TlO3Cl (R3m): theory against experiment

Lattice constant c. Calculations give 8.03 Å with r2SCAN meta-GGA. Measurements give 8.098 Å (298 K, X-ray powder diffraction).

Lattice constant a. Calculations give 6.037 Å with r2SCAN meta-GGA. In the lab it is 6.092 Å (298 K, X-ray powder diffraction) and 6.06 Å (G0_7).

Density. Calculations give 5.59 g/cm³ with r2SCAN meta-GGA and 4.97 g/cm³ with HSE06 hybrid DFT. Experiment gives 5.5 g/cm³ (trigonal).